Computed values

With PBE+D3(BJ), we obtain for orthorhombic ordered MoS₁.₅Se₀.₅ [Pmn2₁, orthorhombic] an E_f of -0.93 eV atom⁻¹. Calculations on Ag3Cu9Sn4 [Pm] with PBE yield an E_f of 0.04 eV atom⁻¹. Calculations on trigonal Cu₉In₂Sn [P-3m1, trigonal] with PET-OMat-S (machine-learned potential) yield an E_f of 0.03 eV atom⁻¹. Calculations on cubic GaSn₂ [Fm-3m, cubic] with MACE-MPA-0 (machine-learned potential) yield an E_f of 0.08 eV atom⁻¹. Calculations on TaSiC2 [P63mc] with PBE (remark: doubtful: it includes the strain energy of another functional's geometry) yield an E_f of 0.09 eV atom⁻¹. Calculations on 2H-SiC [P6₃mc, hexagonal] (starting from the wurtzite structure) with LDA (remark: doubtful: it includes the strain energy of another functional's geometry) yield an E_f of -0.29 eV atom⁻¹. In experiments on SiC (3C, F-43m), the formation enthalpy is -62.7 kJ/mol (298 K). Calculations on trigonal ordered SnS₀.₅SeTe₀.₅ [P3m1, trigonal] with PBE+D3(BJ) yield an E_f of -0.31 eV atom⁻¹. Calculations on orthorhombic ScRuPd [Imma, orthorhombic] with PBE yield an E_f of -0.46 eV atom⁻¹. With PBEsol, we obtain for hexagonal Mg₂PtLi [P6₃/mmc, hexagonal] an E_f of -0.48 eV atom⁻¹. Calculations on orthorhombic ordered Zr₀.₈Hf₀.₂S₂ [Immm, orthorhombic] with r2SCAN+D3(BJ) (remark: doubtful: it includes the strain energy of another functional's geometry) yield an E_f of -1.60 eV atom⁻¹. With LDA, we obtain for orthorhombic ordered Ta₀.₅Nb₀.₅Bi [Imm2, orthorhombic] an E_f of 0.44 eV atom⁻¹. Calculations on monoclinic Al₆N₅As [Cm, monoclinic] with PET-OMat-S (machine-learned potential) yield an E_f of -1.06 eV atom⁻¹. Calculations on fluorite-type SnO₂ with r2SCAN yield an E_f of -1.69 eV atom⁻¹. Experimentally, SnO2 (tetragonal, P42/mnm) has a formation enthalpy of -580.7 kJ/mol (298 K). Calculations on beta-TaNO with TPSS (remark: doubtful: it includes the strain energy of another functional's geometry) yield an E_f of -1.92 eV atom⁻¹. With PBE+U, we obtain for Mg17Eu2Ir4 [I-42m] an E_f of -0.20 eV atom⁻¹. Calculations on half-Heusler NbFeSb with PBEsol yield an E_f of -0.42 eV atom⁻¹. Calculations on orthorhombic V₂Fe₂Nb₂Sn₅ [Ibam, orthorhombic] with PBE yield an E_f of 0.10 eV atom⁻¹. With optB88-vdW, we obtain for trigonal ordered HfSe₀.₅Te₁.₅ [P3m1, trigonal] an E_f of -0.85 eV atom⁻¹. Calculations on tetragonal CaCdO₂ [P4/mmm, tetragonal] with MACE-MPA-0 (machine-learned potential) yield an E_f of -2.14 eV atom⁻¹. With r2SCAN, we obtain for cubic CaGa₂ [Fd-3m, cubic] an E_f of -0.48 eV atom⁻¹. As measured, CaGa2 (P63/mmc) has a formation enthalpy of -116 kJ/mol (give or take 0.05, at 298 K, by liquid-gallium solution calorimetry). Calculations on ZrSi3C4 [P3m1] with PBEsol yield an E_f of -0.08 eV atom⁻¹. With MACE-MPA-0 (machine-learned potential), we obtain for orthorhombic TaHfWC₃ [Imm2, orthorhombic] an E_f of -0.56 eV atom⁻¹. With PBE, we obtain for cubic NiFe [Pm-3m, cubic] (remark: doubtful: it includes the strain energy of another functional's geometry) an E_f of 0.09 eV atom⁻¹. With r2SCAN, we obtain for tetragonal Ga₂AlP₂As [I-4m2, tetragonal] (remark: doubtful: it includes the strain energy of another functional's geometry) an E_f of -0.57 eV atom⁻¹.